Calculated properties

Calculations on CoSi2N2S2 [C2/m] (at 2 GPa) with HSEsol yield a calculated band gap E_g of 2.11 eV.
With rVV10, we obtain for orthorhombic BrTeY [#59] (-1% (001) biaxial strain) a lowest zone-center optical phonon frequency (negative if imaginary) of 45.06 cm^-1.
Calculations on La4Pd2Zn3Ag3 [Fmm2] with DFT (r2SCAN) yield a V/N of 23.5 Å³ per atom.
Calculations on Y2ZnPt3 [R-3m] (on the lattice of Y2ZnNi3) with PBEsol+SOC yield a DOS within ~0.2 eV of E_F of 0.481 states/eV per atom.
With hybrid DFT (HSE06), we obtain for Ca2RuZn3 [R-3m] a DOS within ~0.2 eV of E_F of 0.364 states/eV per atom, an arithmetic mean of the Voigt and Reuss shear moduli of 28.37 GPa, a Young's modulus E in the Hill approximation of 75.11 GPa, a c11 of 104.5 GPa, a c12 of 39.25 GPa and a c13 of 60.61 GPa.
With DFT (r2SCAN), we obtain for monoclinic ordered Mg0.5Cd0.25Zn0.25Te [#8] (uniaxial strain ∥ [010]: +1.5%) (remark: without LO-TO splitting) an ω_max(Γ) of 263 cm^-1.
Calculations on YTlGeCl6 [P312] (on the lattice of YTlGeBr6) with DFT (r2SCAN) yield a lowest zone-center optical phonon frequency (negative if imaginary) of -51.21 cm^-1, an average electronic part of the relative permittivity of 3.049, a mean long-wavelength refractive index of 1.746 and a linear birefringence (e-ray index minus o-ray index) of -0.128.
Calculations on inverse Heusler Mn2RuSn (-1% (111) biaxial strain) with DFT (r2SCAN) (remark: without LO-TO splitting) yield an ω_max(Γ) of 248 cm^-1.
With PET-MAD-S 1.6+D3(BJ) (machine-learned potential), we obtain for rhombohedral AgCsF2 [#166] an enthalpy of formation of -1.95 eV atom⁻¹.
Calculations on orthorhombic FeNi4 [#71] (under biaxial strain of +3% in the (100) plane, other dimensions fixed) with EAM (force field) yield a strain energy of 27.98 meV per atom and an average in-plane stress (tensile positive) of 12.29 GPa.
Calculations on monoclinic phosphorus (P) [#10] (uniaxial strain ∥ [010]: -0.5%) with HSE06+D3(BJ) yield a DOS within ~0.2 eV of E_F of 0.004 states/eV per atom, a strain energy of 0.253 meV per atom and a uniaxial tensile stress (negative in compression) of -0.896 GPa.
With PET-MAD-S 1.6 (machine-learned potential), we obtain for AgGaSe2 [P-4m2] a V/N of 24.8 Å³ per atom. Measurements on AgGaSe2 (I-42d) find a volume of 24.42 Å³/atom (diffraction).
Calculations on MgZr2N [R3m] with DFT (PBEsol) yield an enthalpy of formation of -0.97 eV atom⁻¹.
With DFT (r2SCAN), we obtain for rhombohedral ordered Cd0.2Hg0.4Zn0.4Se [#160] a lowest zone-center optical phonon frequency (negative if imaginary) of 18.41 cm^-1.
With DFT (PBEsol), we obtain for chalcopyrite copper gallium selenide [#122] (+1.5% (110) biaxial strain) a V/N of 21.9 Å³ per atom. In the lab, unstrained CuGaSe2 (I-42d) shows a volume of 21.76 Å³/atom (293 K, diffraction).
With DFT (r2SCAN), we obtain for monoclinic AsGaIn3N2Sb [#8] an enthalpy of formation of -0.04 eV atom⁻¹.
With GFN1-xTB (tight binding), we obtain for rhombohedral Bi4SSe2 [#166] (P = 4.5 GPa) a lowest zone-center optical phonon frequency (negative if imaginary) of 40.83 cm^-1.
With DFT (r2SCAN), we obtain for cubic HgNi [#221] (-0.75% (001) biaxial strain) a lowest zone-center optical phonon frequency (negative if imaginary) of 174.8 cm^-1.
Calculations on rhombohedral ordered Ba0.8Ca0.2Te [#166] with DFT (r2SCAN) yield a lowest zone-center optical phonon frequency (negative if imaginary) of 35.20 cm^-1.
Calculations on tetragonal GeTa2 [#139] (at the lattice parameters of Ta2Sn) with DFT (r2SCAN) yield a lowest zone-center optical phonon frequency (negative if imaginary) of 130.1 cm^-1.
With DFT (PBEsol), we obtain for orthorhombic CuIr3 [#65] a lowest zone-center optical phonon frequency (negative if imaginary) of 60.87 cm^-1.
Calculations on cubic AlHfNiZn [#216] with SevenNet-l3i5 (machine-learned potential) yield a lowest zone-center optical phonon frequency (negative if imaginary) of 104.6 cm^-1.
With hybrid DFT (HSE06), we obtain for orthorhombic As3Ga4N [#25] (at the lattice parameters of Ga4NP3) a lowest zone-center optical phonon frequency (negative if imaginary) of 60.21 cm^-1.
With DFT (r2SCAN), we obtain for orthorhombic CoCu [#38] a V/N of 11.2 Å³ per atom.
With DFT (r2SCAN), we obtain for Ni2AuCu3 [P4/mmm] a mass per unit volume of 11.57 g/cm3, an average nearest-neighbor distance of 2.471 angstrom, a lattice constant a of 2.900 angstrom, a unit-cell parameter c of 8.616 angstrom and a mean bond length between the Ni site and its 14 nearest neighbours of 2.621 angstrom.
Calculations on tetragonal Ge2Si [#119] (+1.5% shear, axes [001] and [110]) with GFN1-xTB (tight binding) yield a strain energy of 0.750 meV per atom and a shear stress τ of 0.680 GPa.
Calculations on Cu3VSe3Te [R3m] with AM05+U yield a calculated band gap E_g of 0.97 eV.
With PET-OMat-S (machine-learned potential), we obtain for monoclinic Se5V2 [#15] an arithmetic mean of the Voigt and Reuss shear moduli of 24.01 GPa, a Young's modulus E in the Hill approximation of 63.16 GPa, a max. Γ phonon freq. (computed cell) of 284.7 cm^-1, a Poisson's ratio (Hill) of 0.315, an isotropic aggregate V_P of 4.022 km/s and a polycrystalline transverse sound velocity of 2.089 km/s.
With WC, we obtain for orthorhombic Ag2CsF3 [#71] a V/N of 18.4 Å³ per atom.
Calculations on rhombohedral GeInS [#166] with DFT (r2SCAN) yield a CBM effective mass of 0.09 m₀.
With hybrid DFT (HSE06), we obtain for monoclinic GeO4Pb [#14] (remark: doubtful) a hole effective mass m_h* harmonically averaged over directions of 2.010 m₀.
Calculations on triclinic copper metavanadate (CuV2O6) [#2] (uniaxial strain ∥ [001]: -1%) with DFT (PBEsol) yield a lowest zone-center optical phonon frequency (negative if imaginary) of 101.3 cm^-1.